Simulation summary

According to WC, alpha′-Ag3In [Pm-3m] has a volume of 18 Å3/atom. Experimentally, it has a volume of 17.79 Å³/atom (diffraction).

At the GGA-PBEsol level, the calcium palladium gallium germanide CaPdGa₂Ge [I4mm] (remark: without LO-TO splitting) shows a top zone-centre optical mode of 234 cm-1.

According to HSEsol, AgSbS [C2/m] (remark: doubtful: this method may have relaxed the cell to another structure than the given one) has a calculated bandgap energy of 0.5 eV.

At the PBEsol+SOC level, the barium iron antimonide BaFe₂Sb₂ [I4/mmm] (remark: not the ground state) shows a magnetic moment per atom of 0.8 μB per atom.

At the GGA-PBEsol level, the iron rhodium fluoride FeRhF₆ [R-3] shows a lowest zone-centre optic mode frequency (negative when imaginary) of 133.6 cm-1.

At the HSE03 level, HfZrV₂Sn₂ intermetallic [Cmcm] shows an average DOS within approximately ±0.4 eV of the Fermi level of 0.503 states/eV per atom.

At the rev-vdW-DF2 level, rock-salt cadmium(II) oxide shows an average DOS within approximately ±0.4 eV of the Fermi level of 0.316 states/eV per atom.

At the r²SCAN level, Ti2Ru4IrAl3 [P4mm] shows an a-axis lattice constant of 3.027 Å, a cell parameter along the c axis of 15.04 Å, a ρ of 9.319 g/cm³ and a mean NN distance of 2.597 Å.

At the DFT-LDA level, ZrMoSi4C6 [Pmm2] shows an average DOS within approximately ±0.4 eV of the Fermi level of 0.202 states/eV per atom.

According to r²SCAN, Sn₂GeC₅ [P3m1] has an average DOS within approximately ±0.2 eV of the Fermi level of 0.042 states/eV per atom.

At the GGA-PBEsol level, WPdCo [Cmcm] shows a θ_D from elastic constants of 395.4 K.

According to PET-OMat-S (machine-learned potential), OsPdBi intermetallic [F-43m] (remark: without LO-TO splitting) has a top zone-centre optical mode of 170 cm-1.

According to B3LYP, the gallium aluminum nitride GaAl₂N₃ [I-4m2] ([100] axis strained uniaxially by +1.6%) has a calculated bandgap energy of 5.0 eV. As measured, GaAl2N3 (alloy, P63mc) has a band gap of 4.87 eV (film, optical transmittance and reflectance).

At the r²SCAN level, PdPtF6 [R-3] (-1% uniaxial strain along [0001]) shows an average DOS within approximately ±0.2 eV of the Fermi level of 1.104 states/eV per atom.

According to PBEsol+SOC, the barium nickel oxide BaNi₃O₄ [Cmmm] has a magnetic moment per atom of 0.2 μB per atom.

According to HSE, Ca2Pd3Si [R-3m] has an average DOS within approximately ±0.2 eV of the Fermi level of 0.187 states/eV per atom.